First-principles data

- CoZrN2Cl in F222, +3.6% biaxial strain parallel to (001): MACE-MPA-0 (machine-learned potential) (remark: doubtful) volume 15 Å³/atom
- TaMoCo6 in P-6m2, -2.25% biaxial strain in the (0001) plane: EAM (force field) energy relative to the unstrained cell 15.03 meV/atom, mean in-plane stress, positive in tension -9.345 GPa
- V2AlC MAX phase in P63/mmc, at 3 GPa: PET-OMAD-S (machine-learned potential) volume 11 Å³/atom
- wurtzite-derived ZnSiN2, +0.5% uniaxial strain parallel to [100]: r2SCAN+rVV10 mean electron effective mass 0.34 m_e
- LaLu2AlO6 in P3m1: DFT (PBE) formation energy -3.2 eV/atom
- HfSiO4 in P21/c, with the lattice vectors of GeSiO4: DFT (PBEsol) (remark: doubtful) computed smallest direct gap 3.666 eV
- orthorhombic BaBr2 in Pnma, at 4 GPa: DFT (PBEsol) volume 29 Å³/atom; vs experiment: BaBr2 (Pnma) at ambient pressure: volume 33.90 Å³/atom (diffraction)
- Fe6SnGe2Si3 in P3m1, +3.6% uniaxial strain parallel to [0001]: DFT (PBEsol) lattice constant a 4.949 Å, lattice constant c 7.828 Å, density 6.834 g/cm³, mean distance to the nearest neighbour 2.416 Å, shortest distance from Fe to its first shell of neighbours 2.391 Å, longest distance from Fe to its first shell of neighbours 2.491 Å
- BeS2 in Cccm, +3% biaxial strain parallel to (001): DFT (PBEsol) (remark: without LO-TO splitting) highest zone-center phonon frequency 722 cm-1
- Mg2Zn3O5 in R3m, -2.25% biaxial strain in the (11-20) plane, other dimensions held: DFT (PBEsol) mean electron effective mass 0.23 m_e
- Al3P2As in Imm2: DFT-LDA volume 21 Å³/atom
- PbZnSeTe in P3m1: r2SCAN+rVV10 formation energy -0.4 eV/atom